First-principles data

- Ir3AlCu2 in P4mm: BEEF-vdW volume 13.7 Å³ per atom
- Sn₂SrBa₂O₇ in I4/mmm, at 5 GPa: rigid-ion Morse (force field) volume 14.6 Å³ per atom
- Ge₆Si₅C₃ in Cm, at 2 GPa: DFT-r2SCAN volume 16.4 Å³ per atom
- Cu₂Fe₅V in I4/mmm: DFT-PBEsol (remark: doubtful) volume 11.3 Å³ per atom
- CdCaBaSb₂ in Cmc2₁, +3% uniaxial strain along [100]: DFT-PBEsol volume 32.3 Å³ per atom
- TiW2Al5 in P4/mmm, +0.5% uniaxial strain along [110]: DFT-r2SCAN volume 15.2 Å³ per atom
- Nb₂O₅ in P1̄, at 12 GPa: HSE06+D3 volume 10.4 Å³ per atom; vs measured: Nb2O5 (C2/c) at ambient pressure: volume = 11.91 Å³/atom (diffraction)
- Sn₃AlLa₁₂ in P4/mmm: MACE-MPA-0 (machine-learned potential) volume 31.8 Å³ per atom
- C8H18N2O4 in C2/m: vdW-DF volume 8.7 Å³ per atom; vs measured: volume = 8.38 Å³/atom (298 K, diffraction)
- CdCu₂SiS₄ in C2: DFT-r2SCAN volume 19.2 Å³ per atom; vs measured: CdCu2SiS4 (Pmn21): volume = 19.24 Å³/atom (diffraction)
- MgCd3ZnS3Se2 in P1, P1 order with 45% unlike pairs: DFT-r2SCAN volume 24.8 Å³ per atom
- GaLi₈ in I4/mmm: DFT-r2SCAN volume 18.7 Å³ per atom
- NiK₄O₄ in C2/m: PET-OMat-S (machine-learned potential) volume 18.9 Å³ per atom
- MnSr₂F₆ in Cmce: DFT-PBEsol volume 15.0 Å³ per atom
- Hf3IrCu2Al3 in P-62m, at 12 GPa: DFT-PBEsol volume 15.1 Å³ per atom
- GaZn₂Y₃ in P3̄m1, +1.6% biaxial strain in the (0001) plane: DFT-HSE06 volume 23.6 Å³ per atom
- Zn₂Pd₅Cd in P4/mmm: MACE-MPA-0 (machine-learned potential) volume 15.6 Å³ per atom
- NbTaMo₂As₆ in Cm, at 12 GPa: PET-MAD-S 1.6 (machine-learned potential) volume 16.7 Å³ per atom
- IrCo₃TaW in R3m: DFT-PBEsol volume 12.9 Å³ per atom
- Rb₂O₈IBr in I4̄m2, at 5 GPa: DFT-PBEsol volume 16.5 Å³ per atom
- orthorhombic Sb₂Se₃ in Pnma: vdW-DF3-opt2 volume 27.5 Å³ per atom; vs measured: volume = 27.09 Å³/atom (diffraction)
- SO₃ in P4̄2₁c, at 4 GPa: rev-vdW-DF2 volume 11.6 Å³ per atom; vs measured: SO3 (Pna21) at ambient pressure: volume = 14.49 Å³/atom (diffraction)
- SrPbSn2O6 in P42/mcm: DFT-PBEsol volume 13.4 Å³ per atom
- Bi₃Sr₄Li₄Sb in I4mm, +1.5% uniaxial strain along [100]: DFT-r2SCAN volume 29.2 Å³ per atom